DFT results

Ge₂N₂O [Imm2, #44] | PBE+D3(BJ) | theoretical lowest direct band-gap energy E_dir: 3.079 eV
CdSiO3 [C2/m] | r2SCAN (remark: doubtful) | harmonic average of the effective mass of holes over crystal directions: 1.336 m_0
LiNiGaCl₆ [P-31c, #163], at the lattice parameters of LiPdGaCl₆ | r2SCAN | average distance from each atom to its closest neighbor: 2.425 Å | Ni-site bond length averaged over the 6 nearest neighbours: 2.476 Å
TlAlF4 [P4/mmm], +3% uniaxial strain along [001] | PBEsol | one-third of the trace of the high-frequency dielectric tensor: 2.809
SnWO₅ [Pmn2₁, #31], uniaxial [100] strain of +3%, laterally clamped | PBE | average distance from each atom to its closest neighbor: 1.910 Å | shortest Sn nearest-neighbour distance: 1.959 Å | distance from Sn to its farthest first-shell neighbor: 2.183 Å
SnGe₇S₂Se₆ [Pm, #6], (001) in-plane biaxial strain of +0.8% | rev-vdW-DF2 | cell parameter a: 4.390 Å | unit-cell parameter b: 3.917 Å | unit-cell parameter c: 22.05 Å | calculated density: 5.103 g/cm³ | average distance from each atom to its closest neighbor: 2.553 Å | shortest Sn nearest-neighbour distance: 2.681 Å
PbSnSbH [Amm2, #38] | LDA | near-Fermi-level density of states (DOS, window half-width ≈ 0.2 eV): 0.401 states/eV per atom | average Fermi velocity: 10.16 10⁵ m/s
YInN₂ [P3m1, #156], at the lattice parameters of ScInN₂ | GW (G0W0@PBE) | theoretical band gap Eg: 1.6 eV
Sb2Te3 [R-3m], +1% biaxial strain in the (0001) plane, other dimensions held | PBE+D3(BJ) | average distance from each atom to its closest neighbor: 3.048 Å | shortest Te nearest-neighbour distance: 3.019 Å | distance from Te to its farthest first-shell neighbor: 3.166 Å
InAlPAs [Pmm2], +3% biaxial strain in the (001) plane | r2SCAN | theoretical band gap Eg: 1.3 eV
Hf₂ZrTiO₈ [Pm, #6], uniaxially strained by -0.8% along [010] | PET-MAD-S 1.6 (machine-learned potential) | atomic volume: 11 A^3/atom
VW₂CN₂ [Cm, #8], (010) in-plane biaxial strain of +1.5% | r2SCAN | theoretical band gap Eg: 0.0 eV
RuCo₂Ni₂Si₁₀ [R3m, #160], at p = 1.5 GPa | PBEsol | relative volume change: -0.809 %
Fe₂Co₃Pt₃ [P4mm, #99] | PW91 | near-Fermi-level density of states (DOS, window half-width ≈ 0.2 eV): 0.817 states/eV per atom | spin polarization near the Fermi level: -34.73 % | max. atomic spin moment ms: 2.913 Bohr magnetons
PtSSe [P-1, #2], P-1 configuration, 62% heteroatomic pairs | PET-OMAD-S (machine-learned potential) (remark: doubtful: it includes the strain energy of another functional's geometry) | configurational energy (C2/m ordering taken as zero): -0.884 meV per atom
Ga₂SeS [Pmn2₁, #31] | PBEsol | wavenumber of the lowest-lying optical phonon at the Brillouin zone centre (negative if imaginary): 57.05 1/cm | one-third of the trace of the high-frequency dielectric tensor: 8.088 | static refractive index n(0) averaged over directions: 2.844; vs measured: Ga2SeS (alloy, P63/mmc): electronic permittivity 6.21 (single-oscillator fit of optical refractive index)
sphalerite (zinc sulfide), uniaxially strained by +1.6% along [111] | WC | theoretical lowest direct band-gap energy E_dir: 1.962 eV; vs measured: unstrained ZnS (zinc blende, F-43m): band gap 3.68 eV (direct, bulk)
B₂NP [R3m, #160], (0001) in-plane biaxial strain of -0.75% | PET-OMAD-S (machine-learned potential) (remark: without LO-TO splitting) | maximum zone-center phonon frequency (no LO-TO splitting): 997 1/cm
GaSb (gallium antimonide), (001) in-plane biaxial strain of +2% | PBEsol | strain energy per atom: 5.057 meV per atom | mean biaxial stress (tension positive): 1.518 GPa
LiMg2 [P63/mmc], -2% uniaxial strain along [0001] | PBE | cell parameter a: 3.160 Å | unit-cell parameter c: 14.82 Å | calculated density: 1.440 g/cm³ | average distance from each atom to its closest neighbor: 3.022 Å | shortest Li nearest-neighbour distance: 3.022 Å | distance from Li to its farthest first-shell neighbor: 3.160 Å
Mg₃P₂ (magnesium phosphide) [Pn-3m, #224] | PBE | atomic volume: 22 A^3/atom; vs measured: volume 20.75 Å³/atom (diffraction)
K₂TaNbO₆ [P4/mmm, #123], +1.2% shear, axes [100] and [001] | PBEsol | wavenumber of the lowest-lying optical phonon at the Brillouin zone centre (negative if imaginary): -172.2 1/cm | one-third of the trace of the high-frequency dielectric tensor: 6.021 | static refractive index n(0) averaged over directions: 2.454; vs measured: KTa0.5Nb0.5O3 (alloy): refractive index 2.275 (film, at 488 nm)
SiO₂ (silica) [P6₃22, #182] | Tersoff (force field) | atomic volume: 17 A^3/atom; vs measured: SiO2 (P3121): volume 12.62 Å³/atom (diffraction)
3C-silicon carbide, uniaxially strained by -1.2% along [001] | WC | atomic volume: 10 A^3/atom; vs measured: unstrained SiC (F-43m): volume 10.35 Å³/atom (diffraction)
Fe₇Co [Im-3m, #229], uniaxially strained by -3% along [110] | PBE | theoretical band gap Eg: 0.0 eV
ThCoGa₄ [Cmcm, #63] | AM05 | near-Fermi-level density of states (DOS, window half-width ≈ 0.4 eV): 0.427 states/eV per atom
Nb₂NAsO [P2/m, #10], at p = 2 GPa | PBEsol | cell parameter a: 5.271 Å | unit-cell parameter b: 2.862 Å | unit-cell parameter c: 6.396 Å | calculated density: 5.441 g/cm³ | average distance from each atom to its closest neighbor: 2.173 Å | shortest N nearest-neighbour distance: 2.038 Å
InGaNAs [P3m1, #156] | PBEsol | ΔHf: -0.1 eV per atom
NaAlAsI [Fmmm, #69], (010) in-plane biaxial strain of +0.5% | HSE06@PBE | theoretical band gap Eg: 1.8 eV
Sc₂LuAlO₆ [R3, #146] | MACE-MPA-0 (machine-learned potential) | atomic volume: 11 A^3/atom
YGe2NbO8 [I-4], +2% uniaxial strain along [100], other dimensions held | PBEsol (remark: doubtful) | harmonic average of the effective mass of holes over crystal directions: 1.413 m_0
HfZr₂TiO₈ [C222, #21] | HSE06 | theoretical band gap Eg: 4.6 eV